Computed values

Formula; Space group; Case; Theory; Result; experimental value
GeSiC2(110) surface; P-4m2; -; r2SCAN+rVV10; surface energy 2.90 J/m²; -
hafnium titanate; P2/c; -; DFT-HSE06; formation energy -3.40 eV per atom; HfTiO4 (orthorhombic alpha-PbO2 type, disordered, Pbcn): formation enthalpy -3.513 eV/atom (powder, 298 K, oxide-melt solution calorimetry with tabulated oxide enthalpies)
Mg2GaSbN4; I-42m; -; DFT-r2SCAN; net magnetic moment 0.00 μB per atom; -
Mg6As3P; P42/nmc; -; DFT-HSE06; computed least direct gap 1.91 eV; -
ZnAs2; P21/c; -; strained cells' stresses (r2SCAN); longitudinal modulus, as AMSET was given it 107 GPa; -
CuBO2; I-4m2; temperature: 300, grain: 20; DFT-r2SCAN; "lattice thermal conductivity in its best direction at 300 K by the Boltzmann equation in r2SCAN 116.95 W/(m K); mean lattice thermal conductivity with one isotope of each element at 300 K by the Boltzmann equation in r2SCAN 102.10 W/(m K); share of the heat-carrying phonons' scattering that is by four-phonon collisions at 300 K by the Boltzmann equation in r2SCAN 13.4 %; free path beyond which half of the heat is carried at 300 K by the Boltzmann equation in r2SCAN 66.0 nm; lattice thermal conductivity along a at 300 K by the Boltzmann equation in r2SCAN 116.95 W/(m K); lattice thermal conductivity along b at 300 K by the Boltzmann equation in r2SCAN 116.95 W/(m K)"; -
Be3TiN3; P63/mmc; spin-orbit: if heavy; r2SCAN with the coupling to phonons; Sommerfeld coefficient γ in r2SCAN, with any correction for spin-orbit coupling 4.47 mJ/(mol K²); -
BeGaBO4; I-4; -; DFT-r2SCAN; net magnetic moment 0.00 μB per atom; -